Crystal; Space group; experiment; Functional; Theoretical band-gap energy [eV]
tetragonal Li4Zn2SnGe; P-4m2; -; HSE06; 0.0
Hf5NbC5; C2/m; -; r²SCAN; 0.0
rhombohedral SrAlF6; R-3m; -; HSE06; 0.0
MgHgCl2; R-3m; -; r2SCAN+rVV10; 1.9
hexagonal Mn4GeC2As; P-6m2; -; r²SCAN; 0.0
trigonal TlMgPuBr6; P-31c; -; HSE06; 3.3
cubic CaSiF6 (calcium silicofluoride); Fm-3m; -; HSE06; 9.7
monoclinic TlYSi2O6; C2/c; -; r²SCAN; 4.7
Li4Y3VO8; C2; -; HSE06; 3.3
triclinic MnVWO6; P-1; -; HSE06; 2.6
KHgSb; P63/mmc; band gap 0.2 eV (roughly, an indirect gap, at 10 K, by angle-resolved photoemission, on a single crystal); r2SCAN+rVV10; 0.0
FrEuF3; Pm-3m; -; HSE06; 1.6
monoclinic Cu2As2O7 (copper(II) pyroarsenate); C2/m; -; r²SCAN; 0.8
rhombohedral YZnPS; R-3m; -; HSE06; 1.8
K4VF6; R-3c; -; HSE06; 3.2
Li3Co4O8; R-3m; -; HSE06; 2.6